DFT-LDA run on anatase-type SnO2, +2% [001] uniaxial strain finished: volume = 13.6 Å³ per atom [expt.: unstrained SnO2 (P42/mnm): volume = 11.92 Å³/atom (diffraction)]
PBE+D4 run on monoclinic GaInPAs (Cm, no. 8) (remark: doubtful: the gap is so narrow that the bands may be crossed or inverted) finished: calculated smallest direct gap = 0.142 eV
GGA-PBEsol run on tetragonal Sn2Au (I4/mmm, no. 139), (001) in-plane biaxial strain of -3.6% finished: energy relative to the unstrained cell = 18.18 meV/atom, mean in-plane stress, positive in tension = -3.161 GPa
MEAM (force field) run on wurtzite AlN (P63mc), -0.75% uniaxial strain along [11-20] finished: volume = 10.4 Å³ per atom [expt.: unstrained AlN (P63mc): volume = 10.43 Å³/atom (diffraction)]